YHg (space group #221) was studied in PET-OMAD-S (machine-learned potential), where its volume equals 24.6 Å³ per atom. Measurements on YHg (Pm-3m) find a volume of 24.96 Å³/atom (diffraction).
Within GFN1-xTB (tight binding), Al4P3As (space group Pm) (+0.75% biaxial strain in the (100) plane) is found to have a volume of 21.7 Å³ per atom.
Within DFT-PBEsol, CaSc2Sn2 (space group #99) (under an applied pressure of 8 GPa) is found to have a volume of 27.5 Å³ per atom.
Within PET-OMat-S (machine-learned potential), AuScTe2 (space group R3m) is found to have a volume of 34.1 Å³ per atom.